compound & space group & case & lab value & theory & remark & result \\
\hline
Y4N2STeSe & P1 & - & - & M06-SX & - & computed band gap 2.03 eV \\
Bi₂AsS & #166 & - & - & N12 & - & volume 25.3 Å³/atom \\
inverse Heusler CoMn₂Ge & - & -2.25% biaxial strain in the (001) plane & - & DFT-r2SCAN & doubtful: the run may have ended in a false, metastable or unconverged electronic or spin state & density of states within about 0.2 eV of the Fermi level 0.481 states/eV per atom; mean Fermi velocity 4.170 10⁵ m/s; spin polarisation near the Fermi level -21.87 %; largest spin moment on one atom 3.805 μB; orbital moment of the most magnetic element 0.012 μB; energy relative to the unstrained cell 0.612 meV/atom \\
SnPbTeSe & #25 & - & - & CAM-B3LYP & doubtful & computed smallest direct gap 2.846 eV \\
Ti2Si3 & P-4c2 & - & - & PET-OMat-S (machine-learned potential) & - & formation energy -0.23 eV/atom \\
A15 Ti₃Sb & - & -0.8% biaxial strain in the (001) plane & unstrained Ti3Sb (Pm-3n): band gap = 0 eV (a metal, no gap) & DFT-r2SCAN & - & computed band gap 0.00 eV \\
intermetallic Co₅Al₄ & #139 & -4.5% biaxial strain in the (001) plane & - & MACE-MPA-0 (machine-learned potential) & - & energy relative to the unstrained cell 35.59 meV/atom; mean in-plane stress, positive in tension -11.43 GPa \\
indium oxide In₂O₃ & #36 & - & In2O3 (cubic, Ia-3): formation enthalpy = -925.79 kJ/mol (298.15 K) & DFT-r2SCAN & - & formation energy -1.51 eV/atom \\